Computed values

pyrite-type magnesium ditelluride by DFT-PBE => cell length a 7.105 angstrom, ρ 5.176 g/cm³, average distance from each atom to its closest neighbor 2.852 angstrom; vs experimental value: a = 7.025 Å (diffraction)
FeCoB in Ima2, No. 46, under biaxial strain of -0.75% in the (001) plane by DFT-PBEsol => volume 8.5 Å^3/atom
CoNiSi$_2$ in P4/mmm, No. 123, -3.6% biaxial strain parallel to (100), zero out-of-plane strain by PET-OMat-S (machine-learned potential) (remark: without LO-TO splitting) => top zone-centre optical mode 430 cm⁻¹
AlGa5N6 in P31m by DFT-PBE => cell length a 5.551 angstrom, c 5.215 angstrom, ρ 5.484 g/cm³, average distance from each atom to its closest neighbor 1.941 angstrom
LaPd in Cmcm, No. 63 by DFT-PBEsol => enthalpy of formation -0.77 eV per atom; vs experimental value: formation enthalpy -150 kJ/mol (298 K, high temperature calorimetry)
V$_2$STe$_2$ in P3m1, No. 156 by MACE-MPA-0 (machine-learned potential) => volume 24.1 Å^3/atom
gallium monosulfide, atomically thin sheet by DFT-PBEsol => IP 6.26 eV
Ti$_3$C$_2$ MXene in P6$_3$/mmc, No. 194 by DFT-PBE => cell length a 3.072 angstrom, c 15.16 angstrom, ρ 4.491 g/cm³, average distance from each atom to its closest neighbor 2.092 angstrom
LaBi5Al2O12 in Cm by DFT-PBEsol => conduction-band effective mass 0.57 m₀
cubic KSF in Fm-3m, No. 225 by DFT (LDA) => calculated VBM–CBM gap 6.84 eV; vs experimental value: optical gap 9.6 eV (powder, 7.3 K, exciton peak in synchrotron VUV luminescence excitation spectrum)
bismuth monotelluride in R-3m, No. 166, under biaxial strain of +1.5% in the (0001) plane by DFT-PBE => DOS near E$_F$ (about ±0.2 eV) 0.612 states/eV per atom
In3Ga2As5 in I-4m2, -0.5% biaxial strain in the (100) plane by optB88-vdW => energy relative to the unstrained structure 0.343 meV per atom, average of the two in-plane principal stresses (tension taken as positive) -0.527 GPa